Calculations on Rh₃ZnB (P6₃/mmc) with DFT-r2SCAN yield a V/N of 12.8 Å3/atom. With DFT-r2SCAN, we obtain for LaTaB₄ (P6/mmm) a V/N of 11.1 Å3/atom. Calculations on Th4GeAsTe2 (P2/m) with r2SCAN+rVV10 yield a V/N of 29.5 Å3/atom. Calculations on CaAgW2O8 (P-1) with DFT-r2SCAN yield a V/N of 13.0 Å3/atom. With DFT-r2SCAN, we obtain for Pd₆AuSb (P4/mmm) a V/N of 15.8 Å3/atom. Calculations on Hf₃TaB₄ (Pm) with DFT-r2SCAN yield a V/N of 12.4 Å3/atom. With DFT-r2SCAN, we obtain for BaHg₂TcF₈ (P1̄) a V/N of 19.2 Å3/atom. With r2SCAN+rVV10, we obtain for BOF (Cm) a V/N of 11.0 Å3/atom. Calculations on CsHgPo (Immm) with r2SCAN+rVV10 yield a V/N of 41.9 Å3/atom. Calculations on TiNi14Sn (P4/mmm) with DFT-r2SCAN yield a V/N of 11.3 Å3/atom. With DFT-r2SCAN, we obtain for K₃Na₂TiF₉ (P3̄m1) a V/N of 15.2 Å3/atom. Calculations on Yb₆Cu₁₆Al₇ (Fm3̄m) with DFT-r2SCAN yield a V/N of 15.7 Å3/atom. Calculations on Y₂TiIr₄Ge₃ (P4̄m2) with DFT-r2SCAN yield a V/N of 17.9 Å3/atom. Calculations on HfZr₂Sn₄Sb₂ (C2) with DFT-r2SCAN yield a V/N of 22.6 Å3/atom. Calculations on Sr₃CaMg₄ (P4/mmm) with DFT-r2SCAN yield a V/N of 35.5 Å3/atom. With DFT-r2SCAN, we obtain for HfMn4Pt15 (P4/mmm) a V/N of 15.2 Å3/atom. Calculations on Tl3Mn2PdCl9 (P-3m1) with r2SCAN+U+rVV10 yield a V/N of 24.5 Å3/atom. With DFT-r2SCAN, we obtain for Pr6Fe13Bi (I4/mcm) a V/N of 20.0 Å3/atom. Experiment gives Na3Li3Ti2F12 (Ia-3d) a volume of 12.20 Å³/atom (diffraction). With r2SCAN+U, we obtain for Na₃Li₃Ti₂F₁₂ (P1̄) a V/N of 11.9 Å3/atom. Calculations on Zn₂InGa₃ (C2/m) with DFT-r2SCAN yield a V/N of 19.6 Å3/atom. With DFT-r2SCAN, we obtain for MoCr3Rh4 (I4/mmm) a V/N of 13.8 Å3/atom. Calculations on Cs₃In₂Br₉ (P6₃/mmc) with r2SCAN+rVV10 yield a V/N of 34.8 Å3/atom. When TlSb5S8 (Pc) is measured, the volume is 25.42 Å³/atom (diffraction). With r2SCAN+rVV10, we obtain for parapierrotite (TlSb₅S₈) a V/N of 25.7 Å3/atom. Calculations on Hg2SbBr (Pmma) with r2SCAN+rVV10 yield a V/N of 32.1 Å3/atom. Calculations on BaGdSi₄N₇ (P6₃mc) with DFT-r2SCAN yield a V/N of 12.2 Å3/atom. Calculations on K₂SiTe₅ (I4/mcm) with r2SCAN+rVV10 yield a V/N of 33.5 Å3/atom. Calculations on Ba₂Pd₆InB (R3̄m) with DFT-r2SCAN yield a V/N of 20.6 Å3/atom. Calculations on La₂Y₃Rh₂ (C2/m) with DFT-r2SCAN yield a V/N of 28.3 Å3/atom. Experimentally, C14H10Cl4FeO2S7 (P-1) has a volume of 14.71 Å³/atom (296 K, diffraction). With r2SCAN+rVV10, we obtain for C₁₄H₁₀Cl₄FeO₂S₇ (P1̄) a V/N of 14.0 Å3/atom. With DFT-r2SCAN, we obtain for Cs4KMg3F12 (Im-3m) a V/N of 16.6 Å3/atom. With DFT-r2SCAN, we obtain for HfTiMn₂ (Fm3̄m) a V/N of 16.3 Å3/atom. Calculations on LiMgGe (Pmmn) with DFT-r2SCAN yield a V/N of 17.4 Å3/atom.